First-principles data

Q: What does LDA give for Pb4SnS3Se2 (I4/mmm) (under an applied pressure of 2 GPa)?
A: The V/N is 25 Å³/atom.

Q: What does LDA give for TlAgSe (P4/nmm)?
A: The V/N is 23 Å³/atom.
As measured, TlAgSe (Pnma) has a volume of 25.11 Å³/atom (diffraction).

Task: estimate the SevenNet-l3i5 (machine-learned potential) result for Er2CuO4 (I4/mmm).
Answer: V/N 12 Å³/atom

Q: What does rVV10 give for C10H16N2O2 (P-1) (under an applied pressure of 1 GPa)?
A: The V/N is 8 Å³/atom.
Experiment gives C10H16N2O2 (P-1) at ambient pressure a volume of 8.25 Å³/atom (150 K, diffraction).